Computed values

DFT-HSE06 predicts that the (110) face of tin selenide [I4/m] (thickness t = 12.1 Å) has a computed E$_g$ (direct) of 1.855 eV. In the lab, bulk SnSe (Pnma) shows a smallest direct gap of 1.3 eV (bulk). DFT-HSE06 predicts that YBiO3 [R-3] has a computed E$_g$ (direct) of 4.016 eV. Measurements on YBiO3 (defective fluorite-type cubic, Fm-3m) find a smallest direct gap of 3.6 eV (film, spectroscopic ellipsometry and optical transmission). r²SCAN+rVV10 predicts that a 2D sheet of palladium selenite [C2/m] (N = 3 layers) has a computed E$_g$ (direct) of 0.646 eV. DFT-HSE06 predicts that ordered In$_{0.5}$Al$_{0.5}$Se [P$\bar{1}$] has a computed E$_g$ (direct) of 1.389 eV. HISS predicts that GeSi$_5$ [P2/c] has a computed E$_g$ (direct) of 1.358 eV. DFT-HSE06 predicts that the (010) face of InHg$_2$CuSe$_4$ [Cm] (thickness t = 8.4 Å) has a computed E$_g$ (direct) of 1.459 eV. DFT-HSE06 gives a (100)-oriented film of AlInO$_3$ (ca. 10 Å thick, in the ordered crystal's own setting, outermost O sites occupied by S) a computed E$_g$ (direct) of 2.800 eV. HISS predicts that the (10$\bar{1}$0) face of Ga$_3$As$_2$Sb [P31m] (thickness t = 18.5 Å) has a computed E$_g$ (direct) of 1.380 eV. r²SCAN+D3(BJ) predicts that a 2D sheet of ordered In$_{0.25}$Ga$_{0.75}$Te$_{0.25}$Se$_{0.75}$ [Cm] (1 layer thick) has a computed E$_g$ (direct) of 1.506 eV. DFT-PBEsol predicts that the (100) face of gallium arsenide [P4$_2$/mnm] (thickness t = 10.4 Å) has a computed E$_g$ (direct) of 0.912 eV. As measured, bulk GaAs (zincblende, F-43m) has a band gap of 1.42 eV (297 K, earlier measurement quoted from literature). GW (G0W0 from r²SCAN) gives NiMgO$_3$ [R$\bar{3}$] a computed E$_g$ (direct) of 2.955 eV. DFT-HSE06 predicts that the (010) surface of InGaAsSb [Cm] (8.6 Å film) has a computed E$_g$ (direct) of 1.547 eV. mBEEF gives TiCs$_2$F$_4$Cl$_2$ [C2/m] a computed E$_g$ (direct) of 3.906 eV. DFT-HSE06 gives the (010) surface of CdZn4S5 [Imm2] (9.6 Å film) a computed E$_g$ (direct) of 3.162 eV. In experiments on CdZn4S5 (alloy, F-43m), the band gap is 3.25 eV (film, 190 nm, optical absorption). DFT-r2SCAN predicts that the (100) face of ordered AlAs$_{0.2}$Sb$_{0.8}$ [Imm2] (thickness t = 4.3 Å) has a computed E$_g$ (direct) of 1.874 eV. DFT (LDA) predicts that a sheet of TiMoS4 [Cm] (1 layer) has a computed E$_g$ (direct) of 0.153 eV. mTASK predicts that BiSnSe [P3m1] has a computed E$_g$ (direct) of 0.667 eV. DFT-PBEsol predicts that a (110)-oriented film of SnLi$_2$K$_2$Te$_4$ (thickness ≈ 9 Å, indices referred to the ordered cell) has a computed E$_g$ (direct) of 1.437 eV. HISS+SOC predicts that the (010) surface of Ag2CdSiSeTe3 [Cm] (17.5 Å film) has a computed E$_g$ (direct) of 1.615 eV. DFT-r2SCAN predicts that a (11-20) film of KIrS2 (about 11 Å thick (on the ordered crystal's own axes)) has a computed E$_g$ (direct) of 0.667 eV. DFT-HSE06 predicts that the (11$\bar{2}$0) face of Al$_3$GaN$_3$As [P3m1] (thickness t = 8.2 Å) has a computed E$_g$ (direct) of 1.017 eV. HSEsol gives the (100) face of perovskite bismuth indate [Pna2$_1$] (thickness t = 11.9 Å) a computed E$_g$ (direct) of 3.623 eV. HSEsol predicts that the (100) face of AlZnNO [Pca2$_1$] (thickness t = 5.5 Å) has a computed E$_g$ (direct) of 3.301 eV. GW (G0W0 from r²SCAN) gives TeAsI [P2$_1$/m] a computed E$_g$ (direct) of 1.400 eV.